Simulation summary

At the PBE level, SiO2 (P6222) (-3% biaxial strain in the (0001) plane) shows a calculated direct gap E$_{g}$,dir of 5.699 eV. When unstrained SiO2 (P42/mnm) is measured, the optical gap is 8.75 eV (single crystal, 290 K, optical absorption threshold). According to PBE, Cd$_{3}$Mg$_{3}$S$_{8}$Zn$_{2}$ (C2/m) (at 3 gigapascals) has a calculated direct gap E$_{g}$,dir of 1.050 eV. At the GW (G₀W₀@LDA) level, wurtzite AlSb (P6$_{3}$mc) ((0001) biaxial strain, ε = +2.4%) shows a calculated direct gap E$_{g}$,dir of 0.789 eV. When unstrained AlSb (F-43m) is measured, the smallest direct gap is 2.2 eV. According to GW (G₀W₀@PBE), geikielite (MgTiO3) (R-3) has a calculated direct gap E$_{g}$,dir of 5.718 eV. When it is measured, the band gap is 3.7 eV (298 K).